Computed values

formula; space group; system; experimental value; method; remark; ionization potential [eV]
Cs2ReFBr5; I4mm; (100) surface, 7.5 Å film; -; HISS; not the ground state; 7.27
KCuO2; -; film, in (100) orientation,, thickness of about 9 Å, with substitution of the outermost K by Cs; -; HISS; -; 5.32
MgHg2Te3; Cmc21; (100) surface, 13.7 Å film; -; r2SCAN meta-GGA; -; 5.57
ZnP2; Pna21; (100) surface, 13.8 Å film; -; HSE06 hybrid DFT; -; 5.37
RbNaO(100) surface; P4/nmm; 4.0 Å slab; -; DFT (PBEsol); -; 2.03
MgCrO3(10-11) surface; R-3; 8.2 Å slab; -; r2SCAN meta-GGA; -; 4.57
lautite (CuAsS); -; (110) facet, 7.1 Å slab; -; HSE06 hybrid DFT; -; 5.26
Rb2AuCl(10-10) surface; R-3m; 5.4 Å slab; -; r²SCAN+D3(BJ); -; 4.47
AgAlO2; I-42d; (110) surface, 8.7 Å film; -; r2SCAN meta-GGA; -; 6.09
SrScCuTe3(110) surface; Cmcm; 8.0 Å slab; -; WC; -; 4.50
Ga2AlBAs4; R3m; (11-20) surface, 7.7 Å film; -; sX-LDA; -; 5.60
AgF2(100) surface; I4/mcm; 8.3 Å slab; -; HSE06 hybrid DFT; -; 8.21
Cd5OS4; I-4m2; (100) surface, 8.1 Å film; -; r²SCAN+D3(BJ); doubtful: the cells may differ in a second way, such as a distortion that only some of them made, so their differences needn't come from the stated change; 6.03
Tl4InBr5; I4/m; (100) surface, 10.3 Å film; -; r2SCAN meta-GGA; -; 5.40
Pb2Sn4S3Se3(110) surface; P2/m; 10.8 Å slab; -; vdW-DF2; -; 4.98
Fr4RbBr5(010) surface; Immm; 14.5 Å slab; -; DFT (PBEsol); -; 5.62
CaSn2S3(110) surface; I4/mmm; 8.6 Å slab; -; HSE06 hybrid DFT; -; 4.11
Li2PbGeS3Se(010) surface; Cm; 18.4 Å slab; -; HSE06 hybrid DFT; -; 5.67
GaAlP2; P2/m; (001) surface, 6.5 Å film; -; HSE06 hybrid DFT; -; 6.06
PbAl2ZrO6(11-20) surface; P-3m1; 5.2 Å slab; -; HSE06 hybrid DFT; -; 5.24
ordered PtS0.5Te1.5; C2/m; atomically thin sheet, 1L; -; rVV10; -; 4.84
TbH2O2Cl(010) surface; P21/m; 3.6 Å slab; -; HLE17; "not the ground state; doubtful: the cells may differ in a second way, such as a distortion that only some of them made, so their differences needn't come from the stated change"; 8.29
Cs3Rb2CuSb2(11-20) surface; R-3m; 12.5 Å slab; -; HISS; -; 2.48
monoclinic CsSnCl3(001) surface; P21/c; 15.3 Å slab; CsSnCl3 (Pm-3m): ionisation energy 6.44 eV (film, UPS aligned with DFT DOS); HSE06 hybrid DFT; -; 6.27